PBEsol gives HfTiO4 [Pc] a lowest ω_opt(Γ) (< 0 if imaginary) of 126.6 cm⁻¹.
PET-OMat-S+D3(BJ) (machine-learned potential) predicts that Be2PI [P3m1] has an atomic volume of 19.6 Å³ per atom.
r2SCAN predicts that TiLa2O5 [Pnma] (-2% biaxial strain parallel to (001)) has an electron effective mass of 2.14 m_e.
PBE gives Sn4CuAg11 [Pmm2] (+1.2% biaxial strain parallel to (001)) a maximum distance from Sn to its first-shell neighbors of 3.094 Å and an out-of-plane strain ε⊥ for the (001) orientation of -1.394 %.
CHGNet 0.3.0 (machine-learned potential) predicts that β-TeO3 has an atomic volume of 12.0 Å³ per atom. Experimentally, it has a volume of 11.27 Å³/atom (diffraction).
PW91 predicts that an ultrathin sheet of ordered VS0.5Se1.5 (using the W2SSe3 cell parameters) has a net magnetic moment μ of 0.27 μB per atom.
PBE gives GeZn3O4 [P3m1] a hole effective mass mh* harmonically averaged over directions of 2.220 m_e.
LDA gives an ultrathin sheet of ordered InTe0.5Se0.25S0.25 (uniaxial Δa/a0 = +1.5% at fixed transverse dimensions, with a the shortest lattice vector) a calculated minimum direct band gap of 0.836 eV.